Relaxed structures from a DFT study of W on Zr's site in ZrSiO4 (I41/amd)

They can include metastable forms and reference structures, such as a clean host or a free molecule. Learned potentials proposed many of the starting structures, and made any amorphous part.

A periodic cell (O64Si16WZr15, charge -1, net moment 3 μB), relaxed in DD-RSH-CAM with forces of up to 0.11 eV/Å left:
96
Lattice="6.6226 -6.6226 5.988 6.6226 6.6226 5.988 -6.6226 -6.6226 5.988" pbc="T T T"
O -1.215 -1.652 2.66
O 1.212 -1.652 2.66
Si -0.001 -1.653 3.725
Zr 3.318 1.659 3.734
O 3.324 -0.446 4.149
O 3.323 -2.86 4.15
O -0.002 -2.861 4.801
O -0.002 -0.446 4.802
Zr 0 -4.955 5.237
Si 3.337 -1.653 5.237
O -4.514 -4.967 5.642
O 4.516 -4.965 5.644
O 4.517 1.657 5.644
O -2.102 -4.959 5.656
O 2.104 -4.961 5.656
O 2.103 1.654 5.656
O 2.095 -1.653 6.288
O 4.51 -1.651 6.333
Si -3.316 -4.961 6.726
Si 3.317 -4.962 6.726
Zr 0.001 -1.65 6.712
Si 3.316 1.657 6.725
Zr 6.622 4.971 6.713
O 6.633 -3.771 7.149
O 0 -3.746 7.13
W 6.645 -1.653 7.081
O 6.633 0.468 7.148
O 0.001 -6.158 7.162
O 6.622 -6.184 7.163
O 6.622 2.883 7.163
O -3.314 -6.17 7.801
O 3.315 -6.171 7.801
O -3.32 -3.754 7.802
O 3.317 -3.756 7.803
O 3.316 0.451 7.803
O 3.318 2.866 7.8
Zr -3.306 -8.275 8.222
Zr 3.304 -8.275 8.223
Si 6.625 -4.97 8.226
Si 0 -4.943 8.225
Zr 3.303 -1.653 8.207
Si 6.625 1.669 8.225
O -1.213 -8.279 8.608
O 1.21 -8.28 8.611
O -1.204 -1.655 8.634
O 1.206 -1.655 8.633
O 5.375 -1.653 8.768
O 7.872 -1.652 8.776
O 5.416 -4.959 9.31
O 7.831 -4.964 9.312
O -1.224 -4.907 9.275
O 1.223 -4.908 9.276
O 5.416 1.651 9.308
O 7.83 1.655 9.311
Si -0.002 -8.277 9.713
Zr 3.305 -4.962 9.721
Si 0.002 -1.651 9.722
Zr 3.305 1.656 9.72
Zr 9.941 1.658 9.72
Si 6.618 -1.653 9.81
O 3.299 -9.483 10.14
O 3.297 -7.069 10.139
O 3.297 -2.866 10.145
O 9.951 -2.865 10.145
O 3.297 -0.44 10.144
O 9.952 -0.441 10.144
O -0.005 -9.585 10.621
O -0.003 -6.962 10.611
O 0.001 -2.859 10.797
O 0.001 -0.442 10.794
O 6.62 -2.87 10.853
O 6.619 -0.435 10.853
Zr 0.001 -11.527 11.207
Si 3.283 -8.276 11.226
Zr 0.001 -5.018 11.204
Zr 6.623 -4.974 11.227
Si 3.304 -1.653 11.212
Si 9.941 -1.653 11.213
O 2.108 -4.964 11.631
O 4.521 -4.971 11.644
O 2.104 -8.275 12.319
O 4.521 -8.276 12.281
O 2.105 -1.651 12.296
O 4.515 -1.652 12.285
O 8.73 -1.652 12.284
O 11.141 -1.652 12.297
Si 3.307 -4.967 12.713
Zr 6.622 -1.654 12.758
O 6.623 -6.184 13.123
O 6.623 -3.774 13.146
O 3.303 -6.174 13.79
O 3.306 -3.758 13.788
Zr 3.329 -8.276 14.202
Si 6.623 -4.985 14.213
O 5.4 -5.015 15.265
O 7.845 -5.012 15.266

A periodic cell (O64Si16WZr15, charge -2, net moment 2 μB), relaxed in DD-RSH-CAM with forces of up to 0.13 eV/Å left:
96
Lattice="6.6226 -6.6226 5.988 6.6226 6.6226 5.988 -6.6226 -6.6226 5.988" pbc="T T T"
O -1.205 -1.654 2.665
O 1.22 -1.654 2.668
Si 0.007 -1.651 3.732
Zr 3.318 1.659 3.731
O 3.337 -2.864 4.143
O 3.338 -0.445 4.144
O 0.003 -2.862 4.802
O 0.003 -0.437 4.798
Zr -0.001 -4.95 5.24
Si 3.358 -1.656 5.234
O -4.523 -4.96 5.649
O 2.101 -4.976 5.649
O 4.511 -4.994 5.633
O 2.103 1.67 5.647
O 4.513 1.684 5.633
O -2.1 -4.961 5.661
O 2.096 -1.652 6.247
O 4.561 -1.664 6.29
Si -3.318 -4.965 6.722
Si 3.314 -5 6.723
Zr 0.023 -1.651 6.734
Si 3.317 1.69 6.723
Zr 6.621 4.968 6.718
O -0.008 -3.752 7.129
O 6.596 -3.787 7.124
W 6.577 -1.655 7.053
O 6.609 0.475 7.136
O 0.001 -6.159 7.168
O 6.626 -6.195 7.169
O 6.624 2.885 7.172
O -3.319 -6.174 7.797
O 3.313 -6.223 7.783
O -3.319 -3.762 7.802
O 3.321 -3.841 7.819
O 3.331 0.531 7.818
O 3.315 2.913 7.783
Zr -3.301 -8.276 8.229
Zr 3.308 -8.277 8.234
Si 6.618 -4.97 8.218
Si -0.002 -4.942 8.226
Zr 3.304 -1.655 8.216
Si 6.621 1.662 8.224
O -1.209 -8.277 8.612
O 1.211 -8.277 8.607
O 1.119 -1.662 8.622
O -1.259 -1.652 8.653
O 5.443 -1.609 8.781
O 7.896 -1.63 8.753
O 5.422 -4.969 9.313
O -1.227 -4.91 9.273
O 1.214 -4.912 9.283
O 7.831 -4.949 9.297
O 5.425 1.665 9.32
O 7.834 1.651 9.302
Si 0.003 -8.275 9.71
Zr 3.303 -4.946 9.702
Si -0.04 -1.656 9.726
Zr 3.305 1.637 9.703
Zr 9.94 1.654 9.721
Si 6.665 -1.639 9.808
O 3.298 -9.488 10.145
O 3.294 -7.067 10.147
O 9.938 -2.866 10.148
O 3.303 -2.886 10.195
O 3.288 -0.421 10.196
O 9.944 -0.439 10.152
O 0.012 -9.584 10.612
O 0.012 -6.965 10.607
O -0.023 -2.863 10.807
O -0.019 -0.447 10.804
O 6.652 -2.865 10.85
O 6.661 -0.432 10.87
Zr -0.003 -11.534 11.206
Si 3.283 -8.278 11.228
Zr -0.002 -5.021 11.209
Zr 6.622 -4.972 11.221
Si 3.306 -1.653 11.228
Si 9.941 -1.653 11.217
O 2.102 -4.967 11.638
O 4.525 -4.97 11.647
O 2.102 -8.285 12.324
O 4.526 -8.274 12.275
O 2.103 -1.659 12.313
O 8.728 -1.656 12.283
O 11.146 -1.655 12.293
O 4.521 -1.649 12.299
Si 3.308 -4.965 12.709
Zr 6.63 -1.65 12.756
O 6.617 -6.175 13.116
O 6.624 -3.768 13.146
O 3.305 -6.168 13.79
O 3.308 -3.756 13.783
Zr 3.312 -8.276 14.19
Si 6.622 -4.983 14.21
O 5.398 -5.013 15.259
O 7.838 -5.012 15.266
